DFT-HSE06 predicts that a (100)-oriented IrLaGeN surface in P4/nmm (8.1 Å film) has a theoretical band-gap energy of 0.00 eV.
DFT-r2SCAN predicts that Hf2BN in Cmcm has a density of states within about 0.2 eV of the Fermi energy of 0.265 states/eV per atom.
DFT-HSE06 predicts that V_{Sc}⁰ (14-fold site) in Sc4CSb2 in I4/mmm (35-atom cell, from the pure elements) (remark: doubtful: it includes the strain energy of another functional's geometry) has a defect formation energy of 1.66 eV.
DFT-HSE06 predicts that the neutral vanadium self-interstitial in Sn2VTiS8 in C2/m (24-atom cell) has a density of states within about 0.4 eV of the Fermi energy of 0.026 states/eV per atom, a spin polarisation near the Fermi level of 55.69 %, a total spin moment ms of the cell of 7 Bohr magnetons and a largest on-site spin moment of 2.549 Bohr magnetons.
DFT-r2SCAN predicts that Nb2TaMo6 in C2/m has a density of states within about 0.4 eV of the Fermi energy of 0.512 states/eV per atom.
SevenNet-0 (machine-learned potential) predicts that Y6Sn3N2 in I4/mmm has a ΔHf of -1.11 eV atom⁻¹.
DFT-r2SCAN predicts that PtAg2Hg2Cu3 in Pmmm has a density of states within about 0.4 eV of the Fermi energy of 0.292 states/eV per atom.
DFT-HSE06 predicts that Cs_{Sr} in AgSrP in P63/mmc (1 in 18) has a theoretical E_LUMO − E_HOMO of 0.000 eV.
HSE12 predicts that Pb_{Bi} in a sheet of Bi2Sb2S3Te3 (1 in 4) (remark: doubtful) has an ionization potential of 5.57 eV.
DFT-HSE06 predicts that V_{Cu}⁰ in Al6CuPt in Pmmm (32-atom cell, from the pure elements) (remark: doubtful: it includes the strain energy of another functional's geometry) has a defect formation energy of 0.70 eV.
SG4 gives Pt5Rh7 in C2/m a density of states within about 0.4 eV of the Fermi energy of 1.537 states/eV per atom.
DFT-PBEsol gives Cu4NiCo in Cm a bulk modulus B of 186 GPa.
PET-OMat-S (machine-learned potential) gives As_{Ge} in FeB-type ZrGe (1 in 16) a substitution energy of -0.05 eV.
HISS predicts that Sc_{Ti} in RhTiAs in Pnma (1 in 8) has a density of states within about 0.4 eV of the Fermi energy of 0.286 states/eV per atom.
DFT-PBEsol gives Ge substituting for Co in Mn2CoAl in F-43m (1 in 8) (remark: doubtful) a substitution energy of 1.47 eV.
optPBE-vdW predicts that V_{Rb}⁰ in MnRbSe2 in I-4m2 (36-atom cell, from the pure elements) (remark: doubtful: it includes the strain energy of another functional's geometry) has a defect formation energy of 2.46 eV.
HSE06+D3(BJ) gives a 2D sheet of Ti2PS2 in R-3m (1 layer) a theoretical band-gap energy of 0.00 eV.
r2SCAN+rVV10 predicts that Ta_{W}⁰ (6-fold site) in MoW2TaAs6 in Cm (30-atom cell) has a density of states within about 0.4 eV of the Fermi energy of 0.395 states/eV per atom.
DFT-r2SCAN gives AlCuBaSi2 in I-4m2 a cell length a of 4.387 Å and a lattice constant c of 10.31 Å.
DFT-PBEsol gives the (100) surface of InGaAs2 in P-4m2 (14.5 Å film) an ionization potential of 4.79 eV.
SevenNet-l3i5 (machine-learned potential) predicts that CuLaO3 in Pbcm has a volume per atom of 14.2 Å³/atom. In experiments on CuLaO3 (P4/mmm), the volume is 11.59 Å³/atom (diffraction).
DFT-r2SCAN gives a (100)-oriented film of Pt4Rh4Ru (about 8 Å thick (on the ordered crystal's own axes), with Pd for the outermost Pt) a work function φ of 4.54 eV.
DFT-PBEsol predicts that a (0001)-oriented Al6Cu2Ru surface in P-3m1 (10.2 Å film) has a surface energy σ of 1.43 J m⁻².
DFT-HSE06 predicts that a (100)-oriented Cs2GeCl5Br surface in I4mm (7.3 Å film) has an ionization potential of 7.54 eV.